Computed values

[r²SCAN] BaGa₂B₂O₇ [Cmcm]: cell length a = 11.71 Å, cell parameter along the b axis = 8.730 Å, length of lattice vector c = 5.810 Å [observed: a = 11.743, b = 8.708, c = 5.804 Å (diffraction, on the paper's own axes)]
[HSE] BaCuMnSe₃ [Cmcm]: density of electronic states g(E) within roughly 0.4 eV on either side of the Fermi level = 0.335 states/eV per atom, spin polarization around the Fermi energy = 81.99 %, maximum atom-resolved spin moment = 4.413 μB
[r²SCAN+SOC] Au₂Zn₃Sn₂ [P6₃/mmc], Cd_Au (11-fold site), on 1 of 12 sublattice sites (remark: doubtful: it includes the strain energy of another functional's geometry): substitution energy E_sub = 1.25 eV
[r²SCAN+rVV10] L12 TaCo3 [Pm-3m], Na substituting for Ta, 1 in 8: density of electronic states g(E) within roughly 0.4 eV on either side of the Fermi level = 0.997 states/eV per atom
[AM05] AgGaBr₂I₂ [P1], Ag_I⁰ (site 2 of 2), 30-atom simulation cell: calculated widest band gap in the vicinity of the Fermi level = 2.256 eV, calculated E_gap (HOMO-LUMO) = 2.256 eV
[N12] CsRbHOCl [Cm], (010) surface, 12.9 Å thick film: electron affinity = 1.63 eV
[HSE] Ba₂CuP₂O₈, thin film exposing the (001) face, ~13 Å thick, outermost O replaced by S: calculated energy band gap = 1.35 eV
[r²SCAN+rVV10] Ta₂WMoO₁₁ [R3m]: electron effective mass m* = 0.73 m₀